First-principles data

As measured, EuTe (Fm-3m) has an optical gap of 2.0 eV (300 K, absorption edge, Eu 4f to 5d). Within PBEsol with Hubbard-I f levels, rock-salt EuTe [Fm-3m] (on the r2SCAN+rVV10 structure) (remark: probably, if the other bands' is wider than in PBEsol) is found to have a calculated band gap of 1.80 eV.

In the lab, UAl3 (Pm-3m) shows a volume of 19.23 Å³/atom (diffraction). cubic UAl3 [Pm-3m] was studied in vdW-DF2, where its volume per atom equals 21.0 Å³ per atom.

Experiment gives Hf2InC (P63/mmc) a = 3.308 Å (powder, X-ray diffraction). Within vdW-DF-cx, Hf2InC MAX phase [P63/mmc] is found to have a cell length a of 3.296 angstrom and a c-axis lattice parameter of 14.706 angstrom.

As measured, ZrSi2 (Cmcm) has a Young's modulus of 234.8 GPa (orthorhombic) and a Poisson's ratio of 0.22. Within HSE06 hybrid DFT, C49 ZrSi2 (remark: perhaps far from converged in the k-mesh) is found to have a polycrystalline shear modulus G of 106 GPa, an isotropic modulus of elasticity E of 252 GPa, an aggregate Poisson's ratio of 0.192, a single-crystal elastic constant C11 of 256 GPa, a single-crystal elastic constant C12 of 81.5 GPa and a single-crystal elastic constant C13 of 93.3 GPa.

As measured, Au2HfAl (Fm-3m) has a = 6.55 Å (Cu2AlMn type, from two-phase alloy of this nominal composition, X-ray powder diffraction). Within BEEF-vdW, cubic Au2HfAl [Fm-3m] is found to have a cell length a of 6.645 angstrom.

Measurements on CsPb2Br5 (I4/mcm) find an optical gap of 3.8 eV (powder, diffuse reflectance onset). Within G₀W₀@r2SCAN, tetragonal CsPb2Br5 [I4/mcm] (on the r2SCAN+rVV10 structure) is found to have a calculated band gap of 4.81 eV.

monoclinic TlAsSe2 [P21/c] was studied in LAK (remark: it relaxed far from the starting structure), where its formation enthalpy equals -0.32 eV/atom.

Measurements on Cr5B3 (I4/mcm) find a volume of 9.91 Å³/atom (diffraction). tetragonal Cr5B3 [I4/mcm] was studied in GGA-PBEsol, where its volume per atom equals 8.9 Å³ per atom.

In experiments on K2Hg(CN)4 (Fd-3m), a = 12.8 Å (spinel). cubic K2Hg(CN)4 [Fd-3m] was studied in HSE06 hybrid DFT, where its cell length a equals 12.921 angstrom.

orthorhombic BaTm2CuO5 [Pnma] was studied in B3LYP (remark: 4f levels left out), where its calculated band gap equals 3.65 eV.

orthorhombic SrGa2S4 [Fddd] was studied in r2SCAN-L, where its volume per atom equals 23.6 Å³ per atom.

Within LAK, orthorhombic Mo2BC [Cmcm] is found to have a formation enthalpy of -0.21 eV/atom.